First-principles data

At the HSEsol level, CuAlSe2 (P3m1) shows a calculated energy band gap of 0.20 eV. In the lab, CuAlSe2 (I-42d) shows a band gap of 2.6 eV. According to HISS, AlIn4P4Sb (P1) has a calculated energy band gap of 1.98 eV. According to r²SCAN, CdBiSbTe (R3m) (on the lattice of CdInSbTe) has a mean nearest-neighbour distance of 2.780 Å and a mean distance d_avg of the 4 nearest atoms from the Bi site of 2.982 Å. According to r²SCAN, In2SnTeO8 (Cmmm) has a minimum optical phonon frequency ω_min at the Γ point (imaginary modes negative) of 95.85 cm-1. According to r²SCAN, CsKH2Cl4 (I422) has a calculated minimum vertical band gap of 6.043 eV. At the r²SCAN+SOC level, Ga3AlBi3As (Pm) shows a V/N of 29.8 Å^3/atom. According to HSE, InTlAl3Sb5 (Imm2) has a calculated minimum vertical band gap of 0.860 eV. According to PET-OMat-S (machine-learned potential), ordered Ta0.5Nb0.5Co3 (Fm-3m) (+3% biaxial strain in the (110) plane, other dimensions held) has an energy difference ΔE with respect to the unstrained lattice of 30.59 meV atom⁻¹ and a mean in-plane normal stress in the tension-positive convention of 12.90 GPa. According to SevenNet-0 (machine-learned potential), LaYPt2 (Amm2) has a G_H of 20.76 GPa, a VRH Young's modulus of 57.97 GPa, a Poisson's ratio (Voigt–Reuss–Hill average) of 0.396, a longitudinal sound velocity v_l (polycrystalline) of 3.355 km s⁻¹, an aggregate shear-wave velocity V_S of 1.393 km s⁻¹ and a θ_D from the mean sound velocity of 162.7 K. At the MACE-MPA-0 (machine-learned potential) level, Zn2AlGa3O8 (R-3m) shows a bulk modulus of 170 GPa. At the r²SCAN+SOC level, CaYIr4 (F-43m) shows an enthalpy of formation of -0.74 eV per atom. At the HSE level, lithium niobite (LiNbO2) shows a calculated minimum vertical band gap of 2.408 eV. According to GGA-PBEsol, Cu3GeS4 (I-42m) (on the lattice of Ag3GeS4) has an e-ph resistivity at 300 K (I ∥ ab) of 62.54 uOhm cm, a phonon resistivity ρ_ph parallel to c at T = 300 K of 69.11 uOhm cm, a λ of 0.383 and a conduction-electron mean free path at 300 K of 4.313 nm. At the MS-PBEl level, YZr2Au (P4mm) shows an enthalpy of formation of -0.37 eV per atom. At the GGA-PBEsol level, HfNiSi4 (R-3m) (remark: doubtful) shows an unscreened plasma energy in the basal plane of 3.137 eV, a ρ_0λ within the basal plane of 23.46 10⁻¹⁶ Ω m² and a ρ_0λ along c of 15.27 10⁻¹⁶ Ω m². According to PET-OMAD-S (machine-learned potential), Cd2Zn3S4Te (R3m) has a bulk modulus of 60 GPa. According to GGA-PBEsol, AgPtAs (F-43m) (remark: without LO-TO splitting) has a top zone-centre optical mode of 173 cm-1. According to HSE, Ga2AlP2As (P-3m1) (remark: without LO-TO splitting) has a top zone-centre optical mode of 294 cm-1. At the GGA-PBEsol level, Ga3AlAs2Sb2 (P3m1) (-3% biaxial strain in the (11-20) plane) shows a lattice strain Δd/d_0 of the (11-20) planes of 2.290 %. At the HSE level, Al3P2Sb (Cm) (on the lattice of Ga3P2Sb) shows a calculated energy band gap of 1.19 eV. According to HSEsol, HgTlGaSnBr4 (Cm) has a calculated energy band gap of 1.79 eV. At the DD-r²SCANH level, Cs2LiSbCl6 (Fm-3m) shows a calculated energy band gap of 4.94 eV. According to r²SCAN, anticotunnite Li2O (-2.4% biaxial strain in the (001) plane) has a minimum optical phonon frequency ω_min at the Γ point (imaginary modes negative) of 156.6 cm-1, a direction-averaged optical dielectric constant of 2.863 and a direction-averaged n(0) of 1.692. Experiment gives unstrained Li2O (Fm-3m) an electronic permittivity of 2.68 (infrared reflectivity) and a refractive index of 1.644 (at 589.3 nm, 293 K). At the MS2 level, Zr2CO (P4/mmm) shows a DOS near E_F (about ±0.4 eV) of 0.348 states/eV per atom.